Calculated properties

Q: What does rVV10 give for ZnSbP (space group P3m1)?
A: The elastic stiffness constant C13 is 34.81 GPa, the elastic stiffness constant C33 is 75.44 GPa, the elastic stiffness constant C44 is 2.69 GPa and the Poisson's ratio (Hill) is 0.389.

Task: estimate the rVV10 result for ReSSe (space group #164) (remark: without LO-TO splitting).
Answer: maximum zone-center phonon frequency (no LO-TO splitting) 354 cm⁻¹

Task: estimate the PET-OMat-S (machine-learned potential) result for L12 InPt3 (space group #221) ([001] axis strained uniaxially by +2.4%) (remark: without LO-TO splitting).
Answer: maximum zone-center phonon frequency (no LO-TO splitting) 174 cm⁻¹

Q: What does DFT-PBEsol give for AgZr6Al (space group P4/mmm)?
A: The compression modulus is 107 GPa.

Task: estimate the DFT-HSE06 result for MoO6Zn3 (space group #148).
Answer: volume 11.0 Å^3/atom

Task: estimate the DFT-PBEsol result for KLiGeF6 (space group P312).
Answer: shear modulus (VRH average) 14.68 GPa, aggregate Young's modulus Y (VRH) 37.73 GPa, elastic stiffness constant C11 55.09 GPa, elastic stiffness constant C12 22.03 GPa and elastic stiffness constant C13 17.69 GPa

Q: What does vdW-DF2 give for Al2BInSb4 (space group #82)?
A: The volume is 30.4 Å^3/atom.

Task: estimate the r2SCAN+SOC result for Rh2TaTi5 (space group #115) (remark: doubtful: it includes the strain energy of another functional's geometry).
Answer: formation enthalpy -0.43 eV per atom

Task: estimate the DFT-HSE06 result for CsF6TlZr (space group #149).
Answer: computed lowest direct band-gap energy E_dir 6.460 eV

Task: estimate the DFT (LDA) result for PtTi4Zn (space group #123) (remark: doubtful: it includes the strain energy of another functional's geometry).
Answer: formation enthalpy -0.45 eV per atom

Q: What does MACE-MPA-0+D3(BJ) (machine-learned potential) give for ordered YBr2I0.5Cl0.5 (space group #8)?
A: The formation enthalpy is -2.18 eV per atom.

Task: estimate the DFT-r2SCAN result for BaO8Si2Sr2Zn (space group #164) (under biaxial strain of -2.25% in the (11-20) plane) (remark: without LO-TO splitting).
Answer: maximum zone-center phonon frequency (no LO-TO splitting) 1046 cm⁻¹

Q: What does DFT-r2SCAN give for CoN2Ti4Zn (space group #38) (under biaxial strain of -2.4% in the (010) plane)?
A: The lowest zone-center optical phonon frequency (negative if imaginary) is -29.90 cm⁻¹.

Q: What does DFT (LDA) give for In2La5LuN2 (space group #139)?
A: The volume is 24.3 Å^3/atom.

Q: What does BLYP give for O3SSi2 (space group #5)?
A: The computed bandgap energy is 5.20 eV.

In the lab, BN (F-43m) at ambient pressure shows a volume of 5.91 Å³/atom (diffraction).
Task: estimate the r2SCAN+rVV10 result for r-BN (space group R3m) (at 2 GPa).
Answer: volume 8.4 Å^3/atom

In experiments on unstrained CoFeSiTi (F-43m), the saturation moment per atom is 0.3108 μB (magnetometry).
Q: What does WC give for CoFeSiTi (space group #216) (under biaxial strain of -0.75% in the (001) plane)?
A: The net spin moment is 0.25 μB per atom.

Task: estimate the DFT-HSE06 result for ordered Ba5Sb0.5P3.5 (space group #5).
Answer: computed bandgap energy 1.41 eV

Task: estimate the DFT-HSE06 result for Co5Rh (space group #123).
Answer: formation enthalpy -0.15 eV per atom

Q: What does DFT-r2SCAN give for C2InSc4Si (space group #187) (at the lattice parameters of Sc4InGeC2)?
A: The mean density of states in a window of roughly ±0.2 eV centred on EF is 0.373 states/eV per atom.

Q: What does DFT-r2SCAN give for MoP4Ta2Ti (space group #156)?
A: The computed bandgap energy is 0.00 eV.

Task: estimate the PET-OMat-S (machine-learned potential) result for Fe5Hf (space group #216) ([110] axis strained uniaxially by +2.4%).
Answer: strain energy per atom 4.102 meV/atom and uniaxial tensile stress (negative in compression) 4.215 GPa

Task: estimate the HSE06+D3(BJ) result for PtCl3I (space group C2/m) (+2.4% biaxial strain in the (001) plane, other dimensions held).
Answer: computed lowest direct band-gap energy E_dir 1.339 eV

Task: estimate the DFT-PBEsol result for RhPt2Ga2 (space group P-3m1).
Answer: formation enthalpy -0.54 eV per atom